[r2SCAN+rVV10] AgBSe₂ (space group Cc): volume = 18.7 Å³/atom
[r2SCANh] LaAsTe (space group Pnma): volume = 28.8 Å³/atom; vs experiment: volume 28.05 Å³/atom (153 K, diffraction)
[HSE06+D3] UO₂F₂ (uranyl fluoride) (space group R-3m): volume = 15.4 Å³/atom; vs experiment: volume 16.03 Å³/atom (diffraction)
[r²SCAN] Mn₃Al₅ (space group I4/mmm): volume = 14.2 Å³/atom
[r²SCAN] MnIr₂Al₄ (space group R-3m): volume = 14.9 Å³/atom
[HSE] Ga₂Si₂O₇ (space group C2/m): volume = 10.4 Å³/atom
[r2SCAN+U] Hg₂NiTeO₆ (space group R-3): volume = 11.9 Å³/atom
[r2SCAN+rVV10] NaLuTe₂ (space group R-3m): volume = 30.0 Å³/atom
[r²SCAN] CsAsCl₄ (space group P2₁/c): volume = 33.1 Å³/atom
[r²SCAN] KVTeO₆ (space group P-31c): volume = 14.9 Å³/atom
[r²SCAN] Mg₆GaO₈ (space group Fm-3m): volume = 9.8 Å³/atom
[r2SCAN+rVV10] BaYCuS₃ (space group Cmcm): volume = 22.8 Å³/atom
[r2SCAN+rVV10] Sr₅ZrTi₄O₁₅ (space group R-3m): volume = 12.3 Å³/atom
[r²SCAN] Li₂Ni₇Ga₃ (space group Fmmm): volume = 11.1 Å³/atom
[r²SCAN] natisite-type lithium titanium silicate: volume = 10.1 Å³/atom
[r2SCAN+rVV10] SrTh₃Bi₄ (space group Cmmm): volume = 34.7 Å³/atom
[r²SCAN] GaPSe2S2 (space group P21/c): volume = 26.5 Å³/atom
[r²SCAN] Nb6PdPt (space group Pm-3): volume = 17.3 Å³/atom
[r2SCAN+U] CaMgFe₂Ti₄O₁₂ (space group Immm): volume = 10.4 Å³/atom
[r2SCAN+rVV10] Ag₂CdSiTeS₃ (space group Cm): volume = 23.7 Å³/atom
[r²SCAN] AlB2-type scandium diboride: volume = 10.1 Å³/atom; vs experiment: volume 10.08 Å³/atom (diffraction)
[r2SCANh] Rb₂Mo(O₂)₄ (rubidium tetraperoxomolybdate(VI)) (space group P2₁/c): volume = 16.1 Å³/atom
[r²SCAN] RbLiZn3O4 (space group Cm): volume = 12.6 Å³/atom
[r2SCAN+rVV10] Cu₂ZrSe₃ (space group C2/m): volume = 20.7 Å³/atom